{"formula": "CaCdSi", "sg": "P63/mmc", "xc": "LDA", "remark": "without LO-TO splitting", "highest-frequency Γ mode without LO–TO splitting [cm^-1]": 301}
{"formula": "Sc2MnFeAu8 intermetallic", "sg": "I4/mmm", "xc": "PET-OMat-S (machine-learned potential)", "remark": "without LO-TO splitting", "highest-frequency Γ mode without LO–TO splitting [cm^-1]": 242}
{"formula": "Pb3S2Se", "sg": "C2/c", "case": "-1.6% biaxial strain in the (001) plane", "xc": "HISS+SOC", "remark": "doubtful: the gap is so narrow that the bands may be crossed or inverted", "calculated band gap [eV]": 0.10}
{"formula": "K4SeS3", "sg": "P3m1", "xc": "PET-OMAD-S (machine-learned potential)", "average volume per atom [Å^3/atom]": 30.0}
{"formula": "RbKCd2Cl4Br2", "sg": "I4/mmm", "xc": "DD-PBE0", "calculated band gap [eV]": 3.92}
{"formula": "LaEr2Tl intermetallic", "sg": "P4/mmm", "xc": "PBEsol", "remark": "doubtful", "heat of formation [eV per atom]": -0.28}
{"formula": "indium gallium zinc oxide (InGaZnO4)", "sg": "R3m", "experimental value": "InGaZnO4 (amorphous): electron mobility 10 cm²/(V s) (Hall mobility, low-quality film (low laser fluence), annealed at 400 C), electron mobility 15 cm²/(V s) (Hall mobility, high-quality film, as deposited, 3-5e19 carriers per cm3), electron mobility 20.8 cm²/(V s) (7.7e+19 carriers per cm³, 298 K, Hall mobility, n-type, nominal target composition, film Zn content differs, van der Pauw)", "xc": "PBEsol on HSE06 bands + spin-orbit coupling", "directionally averaged electron mobility at 300 K [cm2/V·s]": 331.4, "μe in the basal plane at 300 K [cm2/V·s]": 350.3, "300 K electron mobility along the crystallographic c-axis [cm2/V·s]": 293.6}
{"formula": "diamond (C)", "case": "+2.4% uniaxial strain along [111], other dimensions held", "xc": "LCBOP (force field)", "energy relative to the unstrained structure [meV per atom]": 11.83, "uniaxial stress (tension positive) [GPa]": 27.89}
{"formula": "barium iridium rhodium oxide (BaIrRhO6)", "sg": "P312", "case": "-1% uniaxial strain along [0001]", "xc": "HISS+SOC", "average volume per atom [Å^3/atom]": 14.6}
{"formula": "InAl2P2As", "sg": "I-4m2", "xc": "LDA", "heat of formation [eV per atom]": -0.43}
{"formula": "ZrAs", "sg": "R3m", "experimental value": "ZrAs (P63/mmc): volume 20.16 Å³/atom (diffraction)", "xc": "MS1", "average volume per atom [Å^3/atom]": 20.3}
{"formula": "strontium manganese oxide (Sr2MnO3)", "sg": "Immm", "case": "+0.5% uniaxial strain along [010]", "xc": "LDA", "magnetization M [μ_B/atom]": 0.57}
{"formula": "Sc2AsS", "sg": "P63/mmc", "xc": "PET-OMat-S (machine-learned potential)", "remark": "without LO-TO splitting", "highest-frequency Γ mode without LO–TO splitting [cm^-1]": 274}
{"formula": "VCuAl2 intermetallic", "sg": "P4/mmm", "xc": "SCAN", "density of states within about 0.2 eV of the Fermi energy [states/eV per atom]": 0.369, "⟨vF⟩ [10⁵ m/s]": 4.111}
{"formula": "hafnium tantalum tungsten carbide (Hf2TaWC4)", "sg": "I4/mmm", "xc": "HSE06", "remark": "doubtful: it includes the strain energy of another functional's geometry", "heat of formation [eV per atom]": -0.65}
{"formula": "In4SiGe3O14", "sg": "P1", "xc": "r²SCAN", "remark": "doubtful: the cell isn't fully relaxed", "hole conductivity effective mass (directional harmonic mean) [m_0]": 1.754, "max. Γ phonon freq. (computed cell) [cm^-1]": 1116, "ΔH_mix relative to In2Si2O7 (P21/c) and In2Ge2O7 (P21/c) [meV per atom]": 3.672}
{"formula": "Ge3Si2C", "sg": "I-4m2", "xc": "PBEsol+D3(BJ)", "remark": "doubtful: it includes the strain energy of another functional's geometry", "heat of formation [eV per atom]": 0.38}
{"formula": "1T-PdS2", "xc": "rVV10", "lowest Γ-point phonon frequency excluding acoustic modes (imaginary reported as negative) [cm^-1]": 224.9}
{"formula": "lanthanum rhodium phosphide (LaRhP)", "sg": "I41md", "case": "-2.4% uniaxial strain along [110], other dimensions held", "xc": "optB88-vdW", "density of states within about 0.2 eV of the Fermi energy [states/eV per atom]": 0.541, "energy relative to the unstrained structure [meV per atom]": 6.567, "uniaxial stress (tension positive) [GPa]": -4.375}
{"formula": "Ni4Cs2Se3S", "sg": "Amm2", "xc": "r²SCAN", "bulk modulus B0 [GPa]": 41}
{"formula": "MgCd5 intermetallic", "sg": "P-62m", "xc": "r2SCAN+D3(BJ)", "average volume per atom [Å^3/atom]": 20.7}
{"formula": "BaSr3Zn2 intermetallic", "sg": "P4mm", "case": "+2% uniaxial strain along [001], other dimensions held", "xc": "r²SCAN", "calculated band gap [eV]": 0.00}
{"formula": "BaAg4La", "sg": "F-43m", "xc": "PET-OMat-S (machine-learned potential)", "arithmetic mean of the Voigt and Reuss shear moduli [GPa]": 6.09, "Young's modulus E in the Hill approximation [GPa]": 17.49, "elastic stiffness constant C11 [GPa]": 54.25, "elastic stiffness constant C12 [GPa]": 39.78, "elastic stiffness constant C44 [GPa]": 5.43, "ν_VRH": 0.435}
{"formula": "ferroelectric NbLiO3", "sg": "R3c", "case": "-1.2% uniaxial strain along [0001]", "experimental value": "unstrained NbLiO3 (R3c): smallest direct gap 4.3 eV (single crystal, 298 K, direct transition)", "xc": "GW (G0W0@HSE06)", "calculated smallest valence-to-conduction band gap at the same k-point [eV]": 5.651}
{"formula": "Ta2K3PO9", "sg": "P-3m1", "xc": "r2SCAN+D3(BJ)-ATM", "low-frequency dielectric constant": 56.5}
{"formula": "HfZr3CN3", "sg": "Pmm2", "xc": "AM05", "remark": "doubtful: the k-mesh, or the interpolation on it, may be too coarse", "density of states within about 0.2 eV of the Fermi energy [states/eV per atom]": 0.304}
{"formula": "indium gallium selenide (In3GaSe6)", "sg": "R3", "xc": "r²SCAN", "remark": "without LO-TO splitting", "highest-frequency Γ mode without LO–TO splitting [cm^-1]": 213}
{"formula": "CaPtAuIn intermetallic", "sg": "R3m", "xc": "PBEsol", "remark": "without LO-TO splitting", "highest-frequency Γ mode without LO–TO splitting [cm^-1]": 225}
{"formula": "TaSiC2", "sg": "P63mc", "xc": "AM05", "density of states within about 0.2 eV of the Fermi energy [states/eV per atom]": 0.354}
{"formula": "hexagonal La2O3", "sg": "P-3m1", "case": "+3% uniaxial strain along [11-20], other dimensions held", "xc": "MS1", "energy relative to the unstrained structure [meV per atom]": 8.400, "uniaxial stress (tension positive) [GPa]": 5.618}
{"formula": "herzenbergite (SnS)", "case": "-2% uniaxial strain along [001]", "xc": "PET-OMat-S (machine-learned potential)", "energy relative to the unstrained structure [meV per atom]": 0.524, "uniaxial stress (tension positive) [GPa]": -0.267}
{"formula": "Sn2CaSrTe2S2", "sg": "P2/m", "xc": "r²SCAN", "average volume per atom [Å^3/atom]": 30.2}